Computed values

Task: estimate the r2SCAN+rVV10 result for RbInO (C2/m).
Answer: density 4.91 g/cm³, energy above the convex hull of competing phases 19 meV per atom and energy of cohesion 3.38 eV atom⁻¹

Task: estimate the DFT-HSE06 result for AlCa2O3Cl (P4/nmm).
Answer: calculated minimum direct band gap 6.59 eV

Task: estimate the r2SCAN+rVV10 result for Ca3PtAs2 (calcium platinum arsenide) (Pnma).
Answer: calculated VBM–CBM gap 0.09 eV

Task: estimate the DFT-r2SCAN result for NdCo12B6 (R-3m) (remark: 4f moments left out).
Answer: magnetic moment per atom 0.51 μ_B/atom
When NdCo12B6 (R-3m) is measured, the saturation moment per atom is 0.463 μB (SrNi12B6 type, 4.2 K).

Q: What does r2SCAN0 give for ScMoO4 (scandium molybdenum oxide) (Pbcn)?
A: The volume per atom is 11.3 Å³ per atom.

Task: estimate the DFT-r2SCAN result for Ag16Mg8Ga7SbF56 (C2/m).
Answer: magnetic moment per atom 0.00 μ_B/atom

Task: estimate the DFT-HSE06 result for AlZnON (P3m1).
Answer: calculated VBM–CBM gap 3.83 eV

Task: estimate the GW (G0W0@r2SCAN) result for NaB3 (sodium boride) (P4/mbm) (start: r²SCAN).
Answer: calculated VBM–CBM gap 2.06 eV

Task: estimate the DFT-r2SCAN result for Cu2YSr2TlO7 (P4/mmm).
Answer: magnetic moment per atom 0.00 μ_B/atom

Q: What does DFT-r2SCAN give for Lu15InV16O64 (lutetium indium vanadium oxide) (I-4m2)?
A: The magnetic moment per atom is 0.00 μ_B/atom.

Task: estimate the DFT-r2SCAN result for In2SnTe (indium tin telluride) (I-42d).
Answer: formation energy -0.24 eV atom⁻¹

Task: estimate the r2SCAN+rVV10 result for Gd3Pt5 intermetallic (P-62m).
Answer: bulk elastic modulus 140 GPa

Q: What does DFT-r2SCAN give for Tm3Mg2Al intermetallic (P-3m1) (remark: 4f moments left out)?
A: The magnetic moment per atom is 0.00 μ_B/atom.

Task: estimate the DFT-r2SCAN result for Ti3Ru intermetallic (Immm).
Answer: modulus of rigidity (G) 81 GPa and elastic modulus 207 GPa

Q: What does DFT (LDA) give for a (210) slab of AcTe (actinium telluride) (Fm-3m)?
A: The vacuum work function is 2.82 eV.

Q: What does the study of a defect (r2SCAN, along one configuration coordinate) give for Mn on Y's site in YAl7N8 (Cm)?
A: The full width at half-maximum (FWHM) of the defect-related PL band at 300 K is 0.57 eV and the Huang–Rhys parameter S of the defect center is 9.3.

Task: estimate the r2SCAN+rVV10 result for Co2Te3O8 (C2/c).
Answer: formation energy -1.18 eV atom⁻¹
When Co2Te3O8 (C2/c) is measured, the formation enthalpy is -1514 kJ/mol (powder, 298.15 K, acid-solution calorimetry in 5 N HCl).

Q: What does DFT-r2SCAN give for ordered LaIr3Ga1.875Al0.125 (Cmm2)?
A: The formation energy is -0.76 eV atom⁻¹.

Q: What does DFT-r2SCAN give for Sc6IrO12 (scandium iridium oxide) (R-3)?
A: The modulus of rigidity (G) is 77 GPa and the elastic modulus is 201 GPa.

Q: What does r2SCAN+rVV10 give for KInTe2 (potassium indium telluride) (I4/mcm)?
A: The bulk elastic modulus is 22 GPa.

Task: estimate the DFT-r2SCAN result for a (10-12) slab of CaAs2O6 (P-31m).
Answer: surface energy σ 0.95 J/m^2

Task: estimate the r2SCAN+rVV10 result for a (105) slab of Zn3Sr2As2O2 (I4/mmm).
Answer: electron affinity at the semilocal level 2.91 eV and ionization potential (semilocal DFT) 3.95 eV

Task: estimate the DFT-r2SCAN result for Ta4AlC3 (tantalum aluminum carbide) (P63/mmc).
Answer: elongation of the equilibrium crystal shape 1.16, flatness of the equilibrium crystal habit 1, area fraction of the dominant facet family in the Wulff shape 48 %, weighted surface energy of the Wulff shape 2.37 J/m^2, formation energy E_f of 5 nm NPs -0.413 eV atom⁻¹ and sphericity Ψ of the equilibrium particle shape 0.92

Task: estimate the RPA, on RPBE's structures result for a (001) slab of Pt5HgP (platinum mercury phosphide) (P4/mmm).
Answer: hydrogen adsorption energy in the random phase approximation -0.44 eV, ΔE_ads of CO at the RPA level -1.17 eV and ΔE_H* − ΔE_CO* at the RPA level 0.74 eV